Simulation summary

r2SCAN+SOC predicts that the (110) surface of MoIr [P4/mmm] (5.8 Å film) has an average DOS within approximately ±0.2 eV of the Fermi level of 1.031 states/eV per atom. r2SCAN+D3(BJ) predicts that MoVS3Se [P3m1] has a cell parameter a of 3.203 angstrom and a length of lattice vector c of 24.70 angstrom. PBEsol+DMFT predicts that Mn5Si [P4/mmm] has a maximum dynamically screened moment of a d shell in the paramagnetic state of 1.376 μB, a highest instantaneous on-site magnetic moment of the d electrons of 2.348 μB and a quasi-particle mass in units of the bare band mass of 2.250. GGA-PBEsol gives a thin film exposing the (100) face of Pd8CuIn2 intermetallic (≈13-Å-thick layer, indices in the ordered crystal's lattice basis) an average DOS within approximately ±0.2 eV of the Fermi level of 0.597 states/eV per atom. r2SCAN+D3(BJ) gives Se substituting for O (site 2 of 3) in SO3 [P21/c] (1 in 24) a substitution energy of 3.20 eV. r2SCAN+D3(BJ) gives a neutral Pd vacancy defect in orthorhombic Rb2PdSSe [Imm2] (supercell of 35 atoms) (remark: doubtful: the run may have ended in a false, metastable or unconverged electronic or spin state) a calculated widest DOS gap near the Fermi level EF of 0.498 eV and a calculated occupied-unoccupied gap of 0.467 eV. r2SCAN meta-GGA gives orthorhombic TiSi2C3 [Imm2] (remark: doubtful) a hole effective mass (harmonic mean over directions) of 1.373 m_0. r2SCAN meta-GGA predicts that the (010) surface of monoclinic HgIn2PbCl4 (mercury indium lead chloride) [C2/m] (thickness t = 10.8 Å) has an IP of 5.05 eV. r2SCAN meta-GGA predicts that the (100) surface of tetragonal LaPt3Sb (lanthanum platinum antimonide) [I4mm] (thickness t = 12.5 Å) has a calculated band-gap energy of 0.00 eV. Experimentally, SrTiO3 (cubic perovskite, Pm-3m) has an ionisation energy of 7.5 eV ((001) face, photoelectron spectroscopy). HSE06 hybrid DFT gives the (100) surface of monoclinic strontium titanium trioxide (SrTiO3) [P21/m] (thickness t = 16.1 Å) an IP of 6.55 eV. HSE06 hybrid DFT predicts that W2Co3Pt4 [C2/m] (remark: doubtful: the cell isn't fully relaxed) has a calculated band-gap energy of 0.00 eV. DD-r2SCANH gives cubic SiN2 [Pa-3] a calculated widest DOS gap near the Fermi level EF of 7.376 eV and a calculated occupied-unoccupied gap of 7.376 eV. GGA-PBEsol gives the (110) surface of orthorhombic RbUAuSe3 (rubidium uranium gold selenide) [Cmcm] (thickness t = 7.9 Å) an average DOS within approximately ±0.2 eV of the Fermi level of 0.947 states/eV per atom, a DOS spin polarization near EF of 100 % and a largest atomic spin magnetic moment of 1.865 μB. HSE06 hybrid DFT gives the (11-20) surface of hexagonal Ta3VN4 (tantalum vanadium nitride) [P-6m2] (thickness t = 5.8 Å) a net magnetic moment μ of 0.12 μB per atom. HSE06 hybrid DFT predicts that neutral interstitial N in rhombohedral ordered Hf0.5Zr0.5As0.5P0.5 [R3m] (28-atom host supercell, chemical potentials taken from the elemental phases) (remark: doubtful: it includes the strain energy of another functional's geometry) has a ΔEf of 0.77 eV. r2SCAN meta-GGA gives H at the O position (site 5 of 8) in monoclinic BaHf2O5 (barium hafnium oxide) [C2/m] (substitution level 1/30) a calculated widest DOS gap near the Fermi level EF of 3.562 eV and a calculated occupied-unoccupied gap of 0.000 eV. HSE06 hybrid DFT predicts that CoNiAuCuN [Pmmm] has a calculated band-gap energy of 0.00 eV. GGA-PBEsol predicts that a thin film exposing the (10-10) face of Hf6CuTe2 (hafnium copper telluride) (~13 Å thick, indexed on the ordered crystal's axes, outermost Hf replaced by Ti) (remark: doubtful: the cells may be in different spin or electronic states, so their differences needn't come from the stated change) has a work function Φ of 3.59 eV. r2SCAN meta-GGA gives Lu at the Ti position in baddeleyite-type titanium(IV) oxide [P21/c] (substitution level 1/8) a total spin magnetic moment of the cell of 0.975 μB and a largest atomic spin magnetic moment of 0.149 μB. r2SCAN meta-GGA predicts that rhombohedral TiNbC (titanium niobium carbide) [R3m] has an average DOS within approximately ±0.2 eV of the Fermi level of 0.701 states/eV per atom and a mean carrier speed at the Fermi energy of 3.477 10⁵ m/s. HSEsol predicts that the (110) surface of NiAuSn6 [C2/m] (9.9 Å film) (remark: doubtful: it includes the strain energy of another functional's geometry) has a surface energy σ of 0.65 J/m^2. sX-LDA gives a neutral In vacancy defect (site 3 of 3) in a sheet of ordered In0.875Ga0.125Se (supercell of 32 atoms) a calculated widest DOS gap near the Fermi level EF of 1.080 eV and a calculated occupied-unoccupied gap of 0.000 eV. HSE06 hybrid DFT gives In at the Cu position (site 1 of 2) in kesterite CZGeS [I-4] (substitution level 1/8) (remark: doubtful: it includes the strain energy of another functional's geometry) a substitution energy of 2.87 eV. r2SCAN meta-GGA predicts that the (100) surface of orthorhombic K2PtAs2 (potassium platinum arsenide) [Cmcm] (thickness t = 12.6 Å) has an electron affinity of 2.00 eV.